SbFeO₃ (space group P4mm, no. 99); GGA-PBEsol (remark: not the ground state); largest local spin magnetic moment μ_spin: 3.817 μB
LaFeS₃ (space group R3m, no. 160), at 6 GPa; LAK; largest local spin magnetic moment μ_spin: 3.274 μB
CaVPbO₅ (space group C2/m, no. 12); PBE+U; largest local spin magnetic moment μ_spin: 0.000 μB
Li₁₁Gd₂Pb₅ (space group P3̄m1, no. 164); PBE+U; largest local spin magnetic moment μ_spin: 6.990 μB
Sr3MnO4F (space group Cc); r²SCAN; largest local spin magnetic moment μ_spin: 3.530 μB
Cd3Ni3B4O12 (space group R3); r²SCAN; largest local spin magnetic moment μ_spin: 1.700 μB
CrN (space group I4/mmm, no. 139); DFT-LDA; largest local spin magnetic moment μ_spin: 1.690 μB; vs experimental value: CrN (phase not stated): ordered moment 2.36 μB (for Cr, 4.2 K, low-temperature distorted phase, neutron diffraction)
Mn₂AsPS₆, 2D form, +3% biaxial strain in its plane; DFT-LDA; largest local spin magnetic moment μ_spin: 3.694 μB
LiMnAs (space group P4/nmm, no. 129), +0.5% biaxial strain in the (001) plane; GGA-PBEsol; largest local spin magnetic moment μ_spin: 3.365 μB; E_strain: 0.173 meV/atom; mean in-plane normal stress in the tension-positive convention: 0.520 GPa; vs experimental value: LiMnAs (P4/nmm): ordered moment 3.72 μB (for Mn, at 1.6 K, by neutron diffraction, on a powder)
NaTi₂VF₁₁ (space group C2/m, no. 12); r²SCAN; largest local spin magnetic moment μ_spin: 2.480 μB
LaBiFe2O6 (space group R3), +0.8% biaxial strain in the (0001) plane; HSE; largest local spin magnetic moment μ_spin: 4.052 μB
Cr2RhB2 (space group Pnnm); GGA-PBE; largest local spin magnetic moment μ_spin: 0.040 μB
MnPS₃ (space group C2/m, no. 12), -1.5% uniaxial strain along [100]; rev-vdW-DF2; largest local spin magnetic moment μ_spin: 4.145 μB; E_strain: 1.329 meV/atom; applied uniaxial stress (σ > 0 for tension): -1.338 GPa; vs experimental value: unstrained MnPS3 (monoclinic layered, antiferromagnetic, C2/m): ordered moment 4.43 μB (for Mn, neutron powder diffraction)
CdCrF4 (space group I4/mcm), +3% shear strain between [110] and [001]; LDA+U; largest local spin magnetic moment μ_spin: 3.764 μB
SrYFe₂O₅ (space group I4/mmm, no. 139); r²SCAN; largest local spin magnetic moment μ_spin: 3.830 μB
Eu2AgCuSb2 (space group P-6m2); GGA-PBE; largest local spin magnetic moment μ_spin: 7.016 μB
LiMnPO₄ (space group Pnma, no. 62); GGA-PBEsol (remark: not the ground state); largest local spin magnetic moment μ_spin: 4.502 μB; vs experimental value: ordered moment 5.2 μB (olivine, for Mn, neutron diffraction)
Cr₇HgO₁₂ (space group R3̄, no. 148); r²SCAN; largest local spin magnetic moment μ_spin: 2.900 μB
LiGdOS (space group P4/nmm, no. 129), +1% biaxial strain in the (001) plane; GGA-PBE; largest local spin magnetic moment μ_spin: 6.771 μB; E_strain: 1.456 meV/atom; mean in-plane normal stress in the tension-positive convention: 1.604 GPa
CoAl2O4 (space group Fd-3m), on the lattice of CoFe2O4; GGA-PBEsol (remark: doubtful); largest local spin magnetic moment μ_spin: 2.321 μB; vs experimental value: unstrained CoAl2O4 (spinel, Fd-3m): ordered moment 1.9 μB (for Co, collinear, along [001])
Mn₂AsPSe₆, 2D form; GGA-PBEsol; largest local spin magnetic moment μ_spin: 3.642 μB
EuIrP (space group P2₁3, no. 198); PBE+U; largest local spin magnetic moment μ_spin: 6.710 μB
Ru₂Co₂Ni (space group R3m, no. 160); GGA-PBEsol; largest local spin magnetic moment μ_spin: 1.689 μB
CrI2 (space group P21), +4.5% biaxial strain in the (010) plane; vdW-DF-C09; largest local spin magnetic moment μ_spin: 3.802 μB; vs experimental value: unstrained CrI2 (Cmc21): ordered moment 2.95 μB (for Cr, 8 K, time-of-flight neutron powder diffraction)